DFT results

r2SCAN predicts that SrMg2Ga2N4 in Cm has a volume per atom of 12.8 Å^3/atom. r2SCAN predicts that KRh2As2 in I4/mmm has an integrated solar absorptance A$_{sol}$ of an optically flat surface of 60 %, a localized surface plasmon resonance quality factor −ε$_1$/ε$_2$ at 633 nm of 0.00, a reflectance at 633 nm of 35 %, a luminous transmittance in daylight (10 nm film) of 32 %, a ΔR between polarizations at 633 nm of 1 points and a ⟨ε$_2$^inter⟩ (λ = 800–2500 nm) of 8.7. r2SCAN predicts that HgZr$_2$N$_2$Se$_2$ in P-3m1 has a volume per atom of 19.2 Å^3/atom. r2SCAN gives C49 HfGe$_2$ a formation energy per atom of -0.49 eV/atom. r2SCAN predicts that GaGeSiAs in R3m has a volume per atom of 22.0 Å^3/atom. G0W0@r2SCAN predicts that Na$_2$BaOsH$_6$ in F-43m has a G0W0-corrected r2SCAN minimum direct band gap of 3.57 eV and a G₀W₀/r²SCAN gap difference E$_g$(direct) − E$_g$(fundamental) of 0.02 eV. r2SCAN predicts that PbF$_2$ in P-62c has a formation energy per atom of -2.55 eV/atom. In experiments on PbF2 (phase not stated), the formation enthalpy is -158.5 kcal/mol, or -2.291 eV/atom (single crystal, 298 K). r2SCAN, averaged at 300 K predicts that LiMnN in P4/nmm has an avg. m$_h$* of 0.94 m0. r2SCAN predicts that ilmenite-type ZnGeO$_3$ has an electron density-of-states effective mass of 0.26 m0, a minimum directional electron effective mass of 0.26 m0, a m*$_e$ along the heaviest axis of 0.27 m0, a vertical energy gap from the conduction band edge to the next band up of 3.75 eV, a hole density-of-states effective mass of 10.90 m0 and a smallest principal effective mass of holes of 1.82 m0. AMSET (r2SCAN's bands fitted to HSE06's, with spin-orbit coupling) gives tetragonal perovskite PbTiO$_3$ (temperature: 300, bands: hse06, carriers: holes, doping: 19) a μ$_p$ at room temperature from AMSET of 43 cm²/(V s), a μ$_h$ (AMSET, 300 K, second-best axis) of 53 cm²/(V s), a ratio of POP to total scattering rate for holes in the pristine crystal at room temperature of 64 %, a polar optical phonon scattering rate of holes in the pure crystal at room temperature of 46.6 per ps, an AMSET-calculated mobility at room temperature for a hole concentration of 10¹⁹ cm⁻³ of 73 cm²/(V s) and an AMSET-predicted p-type electrical conductivity at a carrier density of 10¹⁹ cm⁻³ and T = 300 K of 117 S/cm. r2SCAN+rVV10 gives NaPt$_2$S$_3$ in R-3m a calculated E$_g$ (direct) of 1.15 eV. r2SCAN+D4 gives 2H-WS2 in P63/mmc a volume per atom of 18.2 Å^3/atom. Experiment gives it a volume of 17.68 Å³/atom (diffraction).